Calculated properties

r²SCAN, intrinsic part, bands filled at 300 K run on Hf2Zr2C3O in C2/m finished: spin Hall conductivity in r2SCAN with the spin along its own flow = 93 ħ/e S/cm, spin Hall conductivity in r2SCAN = -84 ħ/e S/cm
Meep, on r²SCAN run on Ni7Re in Fm-3m, no. 225 finished: wire-grid extinction ratio at 193 nm = 18.4 dB, wire-grid transmittance at 193 nm = 28 %
r2SCAN meta-GGA run on cubic gadolinia finished: density = 7.64 g/cm³, cohesive energy = 7.03 eV/atom [lab value: density = 7.407 g/cm³ (cubic D5_3)]
r²SCAN+rVV10 run on nevskite (bismuth monoselenide) finished: formation energy = -0.36 eV/atom [lab value: formation enthalpy = -48.1 kJ/mol (298.15 K, direct synthesis calorimetry)]
r²SCANh run on LiNbO3-type magnesium metastannate finished: volume = 11.0 Å³/atom
r2SCAN meta-GGA run on TaRuO4 in Cmmm, no. 65 finished: volume = 11.3 Å³/atom
r2SCAN meta-GGA run on Cu3NaAs2 in C2/m, no. 12 finished: phonon-limited resistivity at 300 K along the best direction in r2SCAN, with any correction for spin-orbit coupling = 13.08 μΩ cm
r²SCAN0 run on γ-calcium orthogermanate finished: formation energy = -2.82 eV/atom
Boltzmann equation in PET-MAD, on a structure that the potential relaxed and DFT didn't run on ordered HgSn0.5Si0.5As2 in I-4, no. 82, temperature: 300 (remark: without scattering by electrons) finished: lattice thermal conductivity along b at 300 K by the Boltzmann equation in a learned potential = 2.08 W/(m K), lattice thermal conductivity along c at 300 K by the Boltzmann equation in a learned potential = 2.07 W/(m K)
r2SCAN meta-GGA run on AuNb2Ta2C3 in P6_3/mmc, no. 194 finished: formation energy = -0.59 eV/atom
r2SCAN meta-GGA run on GdAu in Cmcm finished: density = 12.02 g/cm³, energy above competing phases = -80 meV/atom, cohesive energy = 4.61 eV/atom, states at Fermi level = 0.62 per eV per atom
r2SCAN meta-GGA run on In4TiMg2 in Cmmm, no. 65 finished: theoretical band gap = 0.00 eV
HSE06 hybrid DFT run on ordered CdGe0.5Si0.5As2 in I-4, no. 82 finished: theoretical band gap = 1.01 eV
HSE06 hybrid DFT run on Th2SrTe5 in I4/mcm, no. 140 (remark: without spin-orbit coupling) finished: theoretical band gap = 0.41 eV
r2SCAN meta-GGA run on ScHo3O6 in Ia-3, no. 206 (remark: 4f levels left out) finished: theoretical band gap = 4.35 eV
DD-r²SCANH with spin-orbit coupling run on lanthanum zirconate in C2/m, no. 12 finished: theoretical band gap = 6.79 eV
HSE06+D3 run on potassium arsenide in P6_3/mmc, no. 194 finished: volume = 34.2 Å³/atom [lab value: volume = 36.99 Å³/atom (diffraction)]
r²SCAN+rVV10 run on TaSr3Sb3O in Pnma, no. 62 finished: shear modulus = 16 GPa, Young's modulus = 42 GPa
r2SCAN meta-GGA run on Pb2ZrS4 in Pbam finished: density = 5.90 g/cm³, energy above competing phases = 22 meV/atom, cohesive energy = 4.45 eV/atom
r2SCAN meta-GGA run on Ho5SiS5 in C2/m, no. 12 finished: density = 6.56 g/cm³, energy above competing phases = -5 meV/atom, states at Fermi level = 0.18 per eV per atom
DFT (PBEsol) run on SnPdLu in P-62m, no. 189 finished: magnetic moment = 0.00 μB/atom
r2SCAN meta-GGA run on ZnZr3O in Cmcm, no. 63, (150) surface finished: surface energy = 1.77 J/m2
r2SCAN meta-GGA run on AlCuTeSe in Cc, no. 9 finished: lattice thermal conductivity in its best direction at 300 K by the Boltzmann equation in r2SCAN = 7.15 W/(m K)
r2SCAN meta-GGA run on Zn2PtSc3 in P-3m1, no. 164 finished: formation energy = -0.74 eV/atom